| compound | symmetry | functional | result | experiment |
|---|---|---|---|---|
| Ba2Si3O8 | P2_1/c | r2SCAN0 | ε_∞ 2.54; lowest optical phonon frequency at Γ 51 cm-1; maximum zone-center phonon frequency with LO-TO splitting 1199 cm-1 | - |
| 2H-SnS2 | P-3m1 | HSE06+D3 | ε_∞ 6.79; lowest optical phonon frequency at Γ 218 cm-1; maximum zone-center phonon frequency with LO-TO splitting 373 cm-1 | electronic permittivity 5.7 (along c, infrared reflectivity) |
| SmSbO4 | P2_1/c | r2SCANh | ε_∞ 3.90; lowest optical phonon frequency at Γ 67 cm-1; maximum zone-center phonon frequency with LO-TO splitting 805 cm-1 | - |
| CsCd2I5 | P21/m | r2SCAN | ε_∞ 3.97 | - |
| zinc beryllium sulfide (Zn3BeS4) | I-42m | B3LYP | ε_∞ 5.12; lowest optical phonon frequency at Γ 107 cm-1; maximum zone-center phonon frequency with LO-TO splitting 528 cm-1 | - |
| ordered Mg0.6Hg0.4Se | C2 | r2SCAN | ε_∞ 5.96; lowest optical phonon frequency at Γ 30 cm-1; maximum zone-center phonon frequency with LO-TO splitting 315 cm-1 | - |
| chalcopyrite AgAlS2 | I-42d | r2SCAN | ε_∞ 5.29 | - |
| chromium oxide (Cr8O21) | P1 | HSE06, on the structure from r2SCAN | ε_∞ 4.00 | - |
| perovskite CaSnO3 | - | r2SCANh | ε_∞ 3.75; lowest optical phonon frequency at Γ 105 cm-1; maximum zone-center phonon frequency with LO-TO splitting 746 cm-1 | - |
| magnesium beryllium nitride (MgBe2N2) | P-3m1 | r2SCANh | ε_∞ 4.28; lowest optical phonon frequency at Γ 333 cm-1; maximum zone-center phonon frequency with LO-TO splitting 995 cm-1 | - |
| strontium zinc oxide (SrZnO2) | Pnma | r2SCAN | ε_∞ 3.88; lowest optical phonon frequency at Γ 43 cm-1; maximum zone-center phonon frequency with LO-TO splitting 648 cm-1 | - |
| barium niobium oxide (Ba4Nb2O9) | P-3c1 | r2SCAN | ε_∞ 3.96; lowest optical phonon frequency at Γ 41 cm-1; maximum zone-center phonon frequency with LO-TO splitting 730 cm-1 | - |
| bazirite (BaZrSi3O9) | - | r2SCAN | ε_∞ 2.86; lowest optical phonon frequency at Γ 63 cm-1; maximum zone-center phonon frequency with LO-TO splitting 1120 cm-1; mean wavenumber of the polar vibrational modes 131 cm-1 | - |
| ordered PbZr0.5Ti0.5O3 | P4mm | r2SCANh | ε_∞ 5.47; lowest optical phonon frequency at Γ 44 cm-1; maximum zone-center phonon frequency with LO-TO splitting 827 cm-1 | PbZr0.5Ti0.5O3 (perovskite, P4mm): electronic permittivity 5.64 (film, spectroscopic ellipsometry) |
| lead oxide (Pb3O4) | Pbam | r2SCAN | ε_∞ 5.91; lowest optical phonon frequency at Γ 31 cm-1; maximum zone-center phonon frequency with LO-TO splitting 518 cm-1; lowest polar phonon frequency 46 cm-1; static birefringence Δn(0) 1.64 | - |
| manganese iron chromium oxide (Mn2FeCr3O8) | R-3m | HSE06, on the structure from r2SCAN+U | ε_∞ 4.66 | - |